How well do first-principles methods describe C10H10N2 (P21)?

Volume. Calculations give 9.09 Å³/atom with r2SCAN+rVV10. Measurements give 9.71 Å³/atom (200 K, diffraction).